Formula & Space group & Case & Functional & Remark & Result & expt. \\
\hline
trigonal MgGe$_2$WO$_5$ & P3m1 & at 0.5 GPa & rVV10 & - & unit-cell parameter a 3.122 Å; lattice constant c 15.20 Å; ρ$_{calc}$ 5.611 g/cm^3; mean nearest-neighbour (NN) spacing 2.014 Å; W-site bond length averaged over the 6 nearest neighbours 2.104 Å & - \\
rhombohedral copper(I) oxide (Cu$_2$O) & R$\bar{3}$m & +2.4% axial strain in the [1$\bar{1}$00] direction & DFT-PBEsol & - & unit-cell parameter a 6.392 Å; lattice constant c 10.53 Å; ρ$_{calc}$ 3.930 g/cm^3; mean nearest-neighbour (NN) spacing 1.837 Å; smallest first-neighbour distance of oxygen 1.827 Å; longest O bond length in the first coordination shell 1.882 Å & unstrained Cu2O (Pn-3m): density 6 g/cm³ (293 to 298 K) \\
cubic perovskite lead metastannate & Pm$\bar{3}$m & at 2.5 GPa & DFT-r2SCAN & - & unit-cell parameter a 4.056 Å; ρ$_{calc}$ 9.302 g/cm^3; mean nearest-neighbour (NN) spacing 2.196 Å; smallest first-neighbour distance of tin 2.028 Å; longest Sn bond length in the first coordination shell 2.028 Å; ΔV/V$_0$ -1.406 % & PbSnO3 (phase not stated) at ambient pressure: density 8.1 g/cm³ \\
CuInPI & I212121 & - & DFT-PBE & - & unit-cell parameter a 5.870 Å; lattice parameter b 6.112 Å; lattice constant c 12.53 Å; ρ$_{calc}$ 4.967 g/cm^3; mean nearest-neighbour (NN) spacing 2.470 Å; smallest first-neighbour distance of iodine 2.852 Å & - \\
tetragonal MgY$_2$O$_4$ & I4/mmm & at 8 GPa & DFT-r2SCAN & - & unit-cell parameter a 3.700 Å; lattice constant c 11.64 Å; ρ$_{calc}$ 5.544 g/cm^3; mean nearest-neighbour (NN) spacing 2.004 Å; smallest first-neighbour distance of oxygen 1.850 Å; longest O bond length in the first coordination shell 2.142 Å & - \\
AgIn & P-3m1 & +3% biaxial strain in the (0001) plane & DFT-r2SCAN & - & unit-cell parameter a 3.300 Å; lattice constant c 9.256 Å; ρ$_{calc}$ 8.472 g/cm^3; mean nearest-neighbour (NN) spacing 2.895 Å; smallest first-neighbour distance of silver 2.837 Å; longest Ag bond length in the first coordination shell 3.300 Å & - \\
Ba2YInSe5 & Cmc21 & -1% biaxial strain in the (001) plane & DFT-r2SCAN & - & unit-cell parameter a 4.245 Å; lattice parameter b 18.81 Å; lattice constant c 13.56 Å; ρ$_{calc}$ 5.357 g/cm^3; mean nearest-neighbour (NN) spacing 2.809 Å; smallest first-neighbour distance of barium 3.273 Å & Ba2YInSe5 (Cmc21): a = 4.252, b = 18.74, c = 13.271 Å (153 K, diffraction, on the paper's own axes) \\
monoclinic ordered Hf$_{0.25}$Ti$_{0.75}$O$_2$ & P2 & - & DFT-PBEsol & - & unit-cell parameter a 4.639 Å; lattice parameter b 5.550 Å; lattice constant c 4.960 Å; ρ$_{calc}$ 5.853 g/cm^3; mean nearest-neighbour (NN) spacing 1.891 Å; conventional-cell β 90.95 degrees & - \\
monoclinic KCr$_3$O$_8$ & C2/m & ferromagnetic & DFT-PBE & - & unit-cell parameter a 8.814 Å; lattice parameter b 5.471 Å; lattice constant c 7.819 Å; ρ$_{calc}$ 2.851 g/cm^3; mean nearest-neighbour (NN) spacing 1.779 Å; conventional-cell β 93.53 degrees & KCr3O8 (C2/m): a = 8.572, b = 5.463, c = 7.623 Å (X-ray powder diffraction, on the paper's own axes) \\
rhombohedral ScSb$_3$Se$_4$Te$_2$ & R3m & biaxially strained by +1% in the (0001) plane & PBE+D3(BJ) & - & unit-cell parameter a 4.087 Å; lattice constant c 57.07 Å; ρ$_{calc}$ 5.921 g/cm^3; mean nearest-neighbour (NN) spacing 2.862 Å; smallest first-neighbour distance of antimony 2.795 Å; longest Sb bond length in the first coordination shell 3.057 Å & - \\
orthorhombic Sc$_5$InN$_6$ & Cmmm & biaxially strained by -2% in the (001) plane & DFT-PBEsol & - & unit-cell parameter a 4.407 Å; lattice parameter b 13.24 Å; lattice constant c 4.553 Å; ρ$_{calc}$ 5.295 g/cm^3; mean nearest-neighbour (NN) spacing 2.177 Å; smallest first-neighbour distance of scandium 2.134 Å & - \\
trigonal ordered ZnS$_{0.5}$Se$_{0.5}$ & P3m1 & biaxially strained by +1.6% in the (0001) plane & DFT-r2SCAN & - & unit-cell parameter a 3.964 Å; lattice constant c 12.70 Å; ρ$_{calc}$ 4.645 g/cm^3; mean nearest-neighbour (NN) spacing 2.386 Å; smallest first-neighbour distance of selenium 2.439 Å; longest Se bond length in the first coordination shell 2.463 Å & - \\
LuLaRu6Si4 & P6/mmm & at 1.5 GPa & DFT-r2SCAN & - & unit-cell parameter a 5.557 Å; lattice constant c 7.214 Å; ρ$_{calc}$ 8.888 g/cm^3; mean nearest-neighbour (NN) spacing 2.537 Å; smallest first-neighbour distance of lutetium 3.208 Å; longest Lu bond length in the first coordination shell 3.607 Å & - \\
tetragonal BaSrRuO$_4$ & I4mm & - & DFT-PBEsol & - & unit-cell parameter a 3.891 Å; lattice constant c 13.10 Å; ρ$_{calc}$ 6.533 g/cm^3; mean nearest-neighbour (NN) spacing 2.158 Å; smallest first-neighbour distance of ruthenium 1.946 Å; longest Ru bond length in the first coordination shell 2.107 Å & - \\
monoclinic InTaS$_2$Se$_2$ & Pm & biaxially strained by +1% in the (100) plane & PBE+D3(BJ) & - & unit-cell parameter a 5.811 Å; lattice parameter b 3.652 Å; lattice constant c 6.750 Å; ρ$_{calc}$ 6.011 g/cm^3; mean nearest-neighbour (NN) spacing 2.526 Å; smallest first-neighbour distance of tantalum 2.399 Å & - \\
trigonal Al$_2$NP & P3m1 & - & DFT-r2SCAN & - & unit-cell parameter a 3.463 Å; lattice constant c 5.755 Å; ρ$_{calc}$ 2.749 g/cm^3; mean nearest-neighbour (NN) spacing 2.022 Å; smallest first-neighbour distance of phosphorus 2.243 Å; longest P bond length in the first coordination shell 2.356 Å & - \\
orthorhombic ordered Mg$_{0.5}$Zn$_{0.5}$O & Cmmm & - & DFT-r2SCAN & - & unit-cell parameter a 7.766 Å; lattice parameter b 7.780 Å; lattice constant c 3.269 Å; ρ$_{calc}$ 4.092 g/cm^3; mean nearest-neighbour (NN) spacing 1.946 Å & - \\
orthorhombic gold dioxide (AuO$_2$) & Fmmm & - & r2SCAN+rVV10 & - & unit-cell parameter a 3.030 Å; ρ$_{calc}$ 8.110 g/cm^3; mean nearest-neighbour (NN) spacing 1.958 Å & - \\
tetragonal NbRu$_2$Al & P4/mmm & - & DFT (LDA) & - & unit-cell parameter a 3.062 Å; lattice constant c 6.024 Å; ρ$_{calc}$ 9.470 g/cm^3; mean nearest-neighbour (NN) spacing 2.626 Å; smallest first-neighbour distance of aluminum 2.615 Å; longest Al bond length in the first coordination shell 2.615 Å & - \\
monoclinic In$_3$GaTeSe$_3$ & Pm & - & r2SCAN+D3(BJ) & - & unit-cell parameter a 6.968 Å; lattice parameter b 4.031 Å; lattice constant c 8.802 Å; ρ$_{calc}$ 5.433 g/cm^3; mean nearest-neighbour (NN) spacing 2.600 Å; conventional-cell β 105.7 degrees & - \\
orthorhombic Ca$_2$In & Pnma & biaxially strained by -2% in the (001) plane & DFT-PBEsol & - & unit-cell parameter a 6.942 Å; lattice parameter b 5.205 Å; lattice constant c 9.947 Å; ρ$_{calc}$ 3.603 g/cm^3; mean nearest-neighbour (NN) spacing 3.241 Å; smallest first-neighbour distance of calcium 3.219 Å & Ca2In (Pnma): a = 7.275, b = 5.371, c = 9.99 Å (diffraction, on the paper's own axes) \\
monoclinic cadmium tetraphosphide (CdP$_4$) & P2$_1$/c & - & DFT-r2SCAN & - & unit-cell parameter a 5.288 Å; lattice parameter b 5.176 Å; lattice constant c 7.661 Å; ρ$_{calc}$ 3.793 g/cm^3; mean nearest-neighbour (NN) spacing 2.276 Å; conventional-cell β 99.39 degrees & a = 5.27, b = 5.19, c = 7.66 Å (X-ray diffraction, on the paper's own axes), density 3.9 g/cm³ (monoclinic) \\
rhombohedral HfAlC$_2$ & R$\bar{3}$m & biaxially strained by +1% in the (0001) plane & DFT-PBE & - & unit-cell parameter a 3.263 Å; lattice constant c 14.93 Å; ρ$_{calc}$ 8.307 g/cm^3; mean nearest-neighbour (NN) spacing 2.245 Å; smallest first-neighbour distance of aluminum 2.233 Å; longest Al bond length in the first coordination shell 2.233 Å & - \\
monoclinic Zr$_2$TiMoS$_8$ & P2/m & - & rev-vdW-DF2 & - & unit-cell parameter a 6.019 Å; lattice parameter b 3.465 Å; lattice constant c 11.50 Å; ρ$_{calc}$ 4.035 g/cm^3; mean nearest-neighbour (NN) spacing 2.463 Å; conventional-cell β 90.17 degrees & - \\
orthorhombic KFeHf$_2$O$_6$ & Amm2 & - & DFT-r2SCAN & not the ground state & unit-cell parameter a 8.109 Å; lattice parameter b 5.661 Å; lattice constant c 6.009 Å; ρ$_{calc}$ 6.597 g/cm^3; mean nearest-neighbour (NN) spacing 2.065 Å & - \\
Ge₄SSe₂Te & Pm & biaxially strained by -0.5% in the (001) plane & rVV10 & - & unit-cell parameter a 4.551 Å; lattice parameter b 3.951 Å; lattice constant c 11.34 Å; ρ$_{calc}$ 4.953 g/cm^3; mean nearest-neighbour (NN) spacing 2.587 Å; smallest first-neighbour distance of tellurium 2.776 Å & - \\
orthorhombic ordered Hf$_{0.75}$Zr$_{0.25}$O$_2$ & Amm2 & - & DFT-r2SCAN & - & unit-cell parameter a 3.572 Å; lattice parameter b 7.141 Å; lattice constant c 10.37 Å; ρ$_{calc}$ 9.472 g/cm^3; mean nearest-neighbour (NN) spacing 2.056 Å; smallest first-neighbour distance of zirconium 2.069 Å & - \\
monoclinic Na$_3$LiV$_4$O$_{12}$ & C2 & - & PBE+U & - & unit-cell parameter a 10.87 Å; lattice parameter b 9.615 Å; lattice constant c 5.971 Å; conventional-cell β 111.7 degrees & - \\
orthorhombic Pb$_6$Sn$_2$Se$_3$Te$_5$ & Amm2 & biaxially strained by +0.5% in the (001) plane & DFT-PBEsol & - & unit-cell parameter a 4.464 Å; lattice parameter b 8.927 Å; lattice constant c 25.08 Å; ρ$_{calc}$ 7.826 g/cm^3; mean nearest-neighbour (NN) spacing 3.079 Å; smallest first-neighbour distance of selenium 2.990 Å & - \\
rhombohedral cadmium(II) chloride (CdCl$_2$) & R$\bar{3}$m & - & r2SCAN+D3(BJ) & - & unit-cell parameter a 3.842 Å; lattice constant c 17.38 Å; ρ$_{calc}$ 4.112 g/cm^3; mean nearest-neighbour (NN) spacing 2.642 Å; smallest first-neighbour distance of chlorine 2.642 Å; longest Cl bond length in the first coordination shell 2.642 Å & a = 3.85, c = 17.46 Å (CdCl2 type), density 4.049 g/cm³ (C19) \\
orthorhombic ordered InAs$_{0.5}$Sb$_{0.5}$ & C222 & - & DFT-PBE & - & unit-cell parameter a 3.179 Å; lattice parameter b 8.046 Å; lattice constant c 8.062 Å; ρ$_{calc}$ 6.865 g/cm^3; mean nearest-neighbour (NN) spacing 2.913 Å & - \\
tetragonal BaSr$_2$Ru$_3$O$_9$ & P4/mmm & - & DFT-PBE & - & unit-cell parameter a 3.994 Å; lattice constant c 11.96 Å; ρ$_{calc}$ 6.612 g/cm^3; mean nearest-neighbour (NN) spacing 2.151 Å & - \\